Calculated properties

PBEsol predicts that the TiNbGe (100) surface (space group P4/nmm) (10.8 Å thick film) has a surface energy of 2.38 J/m2.
r2SCAN+SOC predicts that Sc4Ge2O (space group I4/mmm) has a density of states within about 0.4 eV of the Fermi level of 0.754 states/eV per atom.
r2SCAN predicts that Se replacing I (SeI) in Li3ClI2 (space group Imm2) (on 1 of 10 sublattice sites) has a net spin moment of the cell of 1 μB and a largest spin moment on one atom of 0.539 μB.
PBEsol predicts that Mg2ZnS2Te (space group Cmc21) has a formation energy of -1.02 eV/atom.
HSE06 gives a neutral Sc vacancy (8-fold site) in Sc3Cu2Al (space group P4/mmm) (24-atom cell) a density of states within about 0.4 eV of the Fermi level of 0.497 states/eV per atom.
HSE06 gives Zr replacing Hf (ZrHf) in Co2HfSi2 (space group I4/mmm) (on 1 of 5 sublattice sites) a substitution energy of -0.30 eV.
PBEsol gives the SnGe2 (110) surface (space group Imma) (H-capped slab of thickness 4.0 Å) an ionization potential of 5.62 eV.
HSE06 predicts that the (100) surface of Cs2AgBiCl6 (space group I4/m) (3.8 Å film) has an ionization potential of 5.83 eV. Experimentally, Cs2AgBiCl6 (Fm-3m) has an ionisation energy of 6 eV (film, UPS).
r2SCAN predicts that the TiWCu (100) surface (space group P4/nmm) (7.8 Å thick film) has a mean distance to the nearest neighbour of 2.574 Å, a distance between the film's outermost nuclei of 6.157 Å and a shortest distance between two atoms of 2.482 Å.
HSE06 gives Zn replacing Cu (ZnCu) in chalcopyrite CuBS2 (10% Zn doping) a computed widest gap near the Fermi level of 2.621 eV and a computed gap between filled and empty levels of 0.000 eV. When CuBS2 (I-42d) is measured, the optical gap is 3.61 eV (at an unstated temperature, by diffuse reflectance, on a powder).
optB88-vdW predicts that HfWSi2C4 (space group P3m1) has a density of states within about 0.4 eV of the Fermi level of 0.353 states/eV per atom.
r2SCAN gives the TlSbTeO6 (11-20) surface (space group P312) (10.6 Å thick film) an ionization potential of 7.48 eV.
PBEsol gives Zn replacing Ga (ZnGa) (site 3 of 3) in Y2Au3Ga4Al (space group C222) (on 1 of 12 sublattice sites) a substitution energy of 0.38 eV.
LDA predicts that the In3Se4 (010) surface (space group C2/m) (9.9 Å thick film) (remark: doubtful: it includes the strain energy of another functional's geometry) has a surface energy of 0.59 J/m2.
PET-MAD-S 1.6 (machine-learned potential) predicts that Au5Ag2 (space group C2/c) has a lowest optical phonon at the zone centre (negative if imaginary) of 43.54 cm⁻¹.
PET-OMat-S+D3(BJ) (machine-learned potential) predicts that Hf2PtS4Se2 (space group P3m1) has a shear modulus (Hill average) of 29.43 GPa, a Young's modulus (Hill average) of 72.02 GPa, an elastic constant C11 of 143.5 GPa, an elastic constant C12 of 33.63 GPa, an elastic constant C13 of 16.18 GPa and an elastic constant C33 of 42.66 GPa.
r2SCAN predicts that the rock-salt zirconium(III) nitride (001) surface (15.9 Å thick film) has a surface energy of 1.57 J/m2.
r2SCAN predicts that the Ti2IrSi2 (100) surface (space group P4/mbm) (12.2 Å thick film) has a work function of 4.23 eV.
PBEsol predicts that neutral antisite Ga on the In sublattice (GaIn) (site 1 of 4) in In4Ga2N5As (space group P1) (supercell size: 24 atoms) has a density of states within about 0.4 eV of the Fermi level of 0.082 states/eV per atom.
LDA gives Al2B2P3Sb (space group R3m) an electron effective mass of 0.36 m_e.
SOGGA gives a neutral Ba-site vacancy (VBa) (site 1 of 2) in Ba2RhNi (space group R3m) (28 atoms per supercell, pure elements as reference) (remark: doubtful: it includes the strain energy of another functional's geometry) a formation energy of 2.66 eV.
PBEsol gives neutral interstitial H (H_i) in Fr2AgSbCl6 (space group Fm-3m) (30 atoms per supercell, pure elements as reference) a formation energy of 2.39 eV.
HSE06 predicts that As replacing S (AsS) (site 2 of 2) in RbAg3S2 (space group C2/m) (on 1 of 12 sublattice sites) has a computed widest gap near the Fermi level of 0.755 eV and a computed gap between filled and empty levels of 0.000 eV.
LDA predicts that Bi substituting for Zn in wurtzite ZnTe (space group P63mc) (1 in 18) (remark: doubtful: the moment doesn't fit the electron count, so bands are partly filled on this k-mesh) has a computed widest gap near the Fermi level of 1.261 eV and a computed gap between filled and empty levels of 0.000 eV. In the lab, ZnTe (P63mc) shows a band gap of 2.3 eV (nanostructure, micro-photoluminescence of single nanowires at room temperature).
r2SCAN+rVV10 predicts that the (010) surface of Ca3Zn4 (space group Immm) (6.6 Å film) (remark: doubtful) has a density of states within about 0.2 eV of the Fermi level of 0.691 states/eV per atom.
PBEsol gives the (010) surface of Hf2NiP (space group P21/m) (7.1 Å film) a density of states within about 0.2 eV of the Fermi level of 0.817 states/eV per atom.
PET-OMat-S (machine-learned potential) predicts that CoNi3 (space group Imm2) (remark: without LO-TO splitting) has a highest zone-center phonon of 292 cm-1.
AM05 predicts that Co replacing Cu (CoCu) (site 4 of 4) in Mo3Cu4Al4 (space group Cm) (on 1 of 12 sublattice sites) (remark: doubtful: it includes the strain energy of another functional's geometry) has a substitution energy of -0.23 eV.
r2SCAN+D3(BJ) predicts that a neutral Mo-on-Ta antisite (site 1 of 2) in Ta2WMoS8 (space group P3m1) (48-atom cell) has a density of states within about 0.4 eV of the Fermi level of 0.293 states/eV per atom.
mBJ predicts that K2TlAsCl6 (space group R3) has a computed widest gap near the Fermi level of 2.828 eV and a computed gap between filled and empty levels of 2.828 eV.
r2SCAN predicts that a neutral Pt-site vacancy (VPt) (site 1 of 4) in MnPt9Sn2 (space group P4/mmm) (supercell size: 24 atoms) has a density of states within about 0.4 eV of the Fermi level of 0.629 states/eV per atom, a spin polarisation near the Fermi level of 14.66 %, a net spin moment of the cell of 9.819 μB and a largest spin moment on one atom of 4.233 μB.
LDA predicts that the NaCd4As3 (11-20) surface (space group R-3m) (6.7 Å thick film) has a work function of 4.71 eV.